First-principles data

* Ti3AlC (P4/mbm), no spin: r2SCAN atomic volume 14.5 Å³/atom
* LiMg3Pb2 (#72): r2SCAN atomic volume 23.7 Å³/atom
* Y2Ge5 (#59): r2SCAN atomic volume 21.0 Å³/atom
* CaNd2ZrN4 (#42): r2SCAN atomic volume 15.7 Å³/atom
* B1 barium oxide: r2SCAN0 atomic volume 21.0 Å³/atom
* HfCoSi (#62): r2SCAN atomic volume 14.3 Å³/atom
* monoclinic lanthanum tantalate: r2SCANh atomic volume 13.6 Å³/atom [experimental value: volume = 13.58 Å³/atom (diffraction)]
* NiAlTeO6 (#102): r2SCAN+U atomic volume 9.9 Å³/atom
* Bi2OS2 (#129): r2SCAN+rVV10 atomic volume 21.7 Å³/atom
* Hf2S3 (C2/m): r2SCAN atomic volume 19.8 Å³/atom
* elpasolite Cs2LiTmCl6: r2SCAN atomic volume 28.4 Å³/atom
* perovskite Mn2FeSbO6: r2SCAN+U atomic volume 10.8 Å³/atom
* Zr8N5 (R-3m): r2SCAN atomic volume 15.0 Å³/atom
* AlB2 (P6/mmm): r2SCAN atomic volume 8.5 Å³/atom
* Mo5B6 (Cmmm): r2SCAN atomic volume 9.8 Å³/atom
* Na2CuGaO4 (#10): r2SCAN+U atomic volume 10.7 Å³/atom